Calculated properties

Q: What does MN15 give for AcZn2VN4 [I-42m] (under uniaxial strain of +2% in the [001] direction)?
A: The computed energy band gap is 4.03 eV.

Task: estimate the DSH result for Cs2KRbAu2P2 [Pm].
Answer: computed energy band gap 2.14 eV

Task: estimate the PBE0 result for Ge4SSe2Te [R3m].
Answer: computed energy band gap 1.06 eV

Q: What does DFT-r2SCAN give for Mg2CdZnO4 [Cm] (+1% biaxial strain in the (001) plane, other dimensions held)?
A: The computed energy band gap is 1.86 eV.

Task: estimate the DFT-HSE06 result for MgZn3Sn4As8 [P1].
Answer: computed energy band gap 0.81 eV

Task: estimate the DFT-HSE06 result for Re2SSe3 [P-3m1].
Answer: computed energy band gap 0.00 eV

Q: What does DFT-HSE06 give for CoCuAl [I4mm] (under uniaxial strain of -1.2% in the [110] direction)?
A: The computed energy band gap is 0.00 eV.

Measurements on CaAl2S4 (Fddd) find a band gap of 4.63 eV (single crystal, 300 K, optical energy gap).
Q: What does LMBJ give for calcium thioaluminate [I422]?
A: The computed energy band gap is 4.28 eV.

Task: estimate the rSCAN result for CaPdTe [I41md].
Answer: computed energy band gap 0.00 eV

Q: What does DFT-HSE06 give for RbNaCdSe2 [I-4m2]?
A: The computed energy band gap is 2.05 eV.

Q: What does DFT-r2SCAN give for MgZn3S2Te2 [C2] (+1.6% uniaxial strain along [100])?
A: The computed energy band gap is 2.22 eV.

Task: estimate the WC result for Na2CuAg3Cl6 [C2] ((100) in-plane biaxial strain of -1.2%).
Answer: computed energy band gap 1.08 eV

Experimentally, BaSrTa2N2O4 (alloy, Pm-3m) has a band gap of 1.95 eV (diffuse reflectance).
Task: estimate the HISS result for BaSrTa2N2O4 [I4mm].
Answer: computed energy band gap 3.29 eV

Q: What does DFT-PBEsol give for InZnRhO4 [Imma]?
A: The computed energy band gap is 0.51 eV.

Q: What does vdW-DF-cx give for Sr2Ag6AlGa3 [P-6m2]?
A: The computed energy band gap is 0.00 eV.

Q: What does r2SCAN+rVV10 give for AcF2I [P-3m1] (-2.4% uniaxial strain along [1-100], other dimensions held)?
A: The computed energy band gap is 4.69 eV.

Q: What does DFT-HSE06 give for In2GeS [I-42d]?
A: The computed energy band gap is 0.58 eV.

In the lab, unstrained BeTe (F-43m) shows a band gap of 2.8 eV.
Q: What does DD-RSH-CAM give for beryllium telluride [F-43m] (under uniaxial strain of -1% in the [001] direction)?
A: The computed energy band gap is 2.77 eV.

Task: estimate the DFT (LDA) result for GeTiO4 [Cc].
Answer: computed energy band gap 4.14 eV

Task: estimate the rev-vdW-DF2+U result for Hg2MgZn3S4Se2 [Pm].
Answer: computed energy band gap 0.21 eV

Task: estimate the sX-LDA result for LiZnInSe3 [P1].
Answer: computed energy band gap 2.10 eV

Q: What does TASK give for MgGaTlSe2Te2 [C2] ([001], [010] shear strain component = +3%)?
A: The computed energy band gap is 1.15 eV.

Task: estimate the MS1 result for Cd4Hg2S4TeSe [P1] ((001) in-plane biaxial strain of +1.5%).
Answer: computed energy band gap 0.51 eV

Q: What does DFT-HSE06 give for Y2SiMoO8 [I-4]?
A: The computed energy band gap is 3.73 eV.

Task: estimate the r2SCAN+D3(BJ) result for BeGaAlSe4 [I-4] (-1.6% biaxial strain in the (001) plane).
Answer: computed energy band gap 2.37 eV

Q: What does DFT-HSE06 give for BaCaSe2 [R-3m]?
A: The computed energy band gap is 2.77 eV.

Task: estimate the PBEsol0 result for MgCdZnO3 [P3m1] (at 5 GPa).
Answer: computed energy band gap 2.65 eV

Task: estimate the mBJ result for Cd2Zn3S5 [R3m].
Answer: computed energy band gap 2.80 eV

Task: estimate the DD-r2SCANH+SOC result for Ba4Hf3O10 [I4/mmm] (+0.75% shear strain between [100] and [001]).
Answer: computed energy band gap 6.19 eV

Task: estimate the DFT-HSE06 result for Be4Se3O [P-43m] (under uniaxial strain of -2% in the [110] direction).
Answer: computed energy band gap 2.38 eV

When SbTaO4 (Pna21) is measured, the band gap is 3.7 eV (powder, diffuse reflectance).
Task: estimate the TASK result for SbTaO4 [Pnc2].
Answer: computed energy band gap 3.74 eV

Task: estimate the GW (G0W0@HSE06) result for CdIn2SiN4 [I-42m].
Answer: computed energy band gap 1.78 eV